{"formula": "rhombohedral Al2AuNi", "sg": "R3m", "xc": "HSE06", "volume per atom [Å³ per atom]": 14.9}
{"formula": "tetragonal HgRb2GeSe4", "sg": "I-42m", "case": "-1% biaxial strain parallel to (100)", "xc": "M06-SX", "calculated minimum direct band gap [eV]": 2.971}
{"formula": "hexagonal V2Se3Te", "sg": "P-6m2", "xc": "PBEsol", "N(E) within ~0.4 eV of EF [states/eV per atom]": 0.509, "spin polarization P close to the Fermi level [%]": -26.06, "largest atomic spin magnetic moment [μB]": 1.246}
{"formula": "wurtzite aluminium antimonide", "sg": "P6_3mc", "lab value": "AlSb (F-43m): volume 28.86 Å³/atom (diffraction)", "xc": "PET-OMAD-S (machine-learned potential)", "volume per atom [Å³ per atom]": 29.1}
{"formula": "rhombohedral PdCaAs2O6", "sg": "R3", "xc": "MACE-MPA-0 (machine-learned potential)", "lowest Γ-point phonon frequency excluding acoustic modes (imaginary reported as negative) [cm-1]": 17.16}
{"formula": "Pd2Tl3", "sg": "P-3m1", "xc": "MACE-MPA-0 (machine-learned potential)", "volume per atom [Å³ per atom]": 23.3}
{"formula": "La2Zn3NiAl2", "sg": "P3m1", "xc": "PBEsol", "lowest Γ-point phonon frequency excluding acoustic modes (imaginary reported as negative) [cm-1]": 75.12, "phonon-induced electrical resistivity parallel to the basal plane at room temperature [uOhm cm]": 44.21, "ρph(300 K) along c [uOhm cm]": 144.6, "λep": 0.570, "electron MFP at room temperature [nm]": 3.426}
{"formula": "cubic SnNi2Ta", "sg": "Fm-3m", "xc": "rMS-RPBEl", "formation energy from the elements [eV/atom]": -0.22}
{"formula": "SiGe2S6", "sg": "Fdd2", "xc": "r2SCAN", "remark": "doubtful: two programs disagree under PBEsol", "unit cell dimension a [Å]": 11.16, "c lattice constant [Å]": 7.956}
{"formula": "tetragonal NiPd2V", "sg": "P4/mmm", "xc": "PBEsol", "remark": "without LO-TO splitting", "highest phonon wavenumber at q = 0 (without LO–TO splitting) [cm-1]": 269}
{"formula": "Ti3Mo2", "sg": "R-3m", "xc": "HSE06", "formation energy from the elements [eV/atom]": -0.09}
{"formula": "Sn2PbC", "sg": "I-42d", "xc": "LDA", "elastic constant C33 [GPa]": 98.57, "elastic constant C44 [GPa]": 59.65, "max. Γ phonon freq. (computed cell) [cm-1]": 511.8, "Poisson's ratio (Hill)": 0.257, "longitudinal wave velocity of the polycrystalline aggregate [km s⁻¹]": 3.960, "speed of sound (shear waves, polycrystal) [km s⁻¹]": 2.266}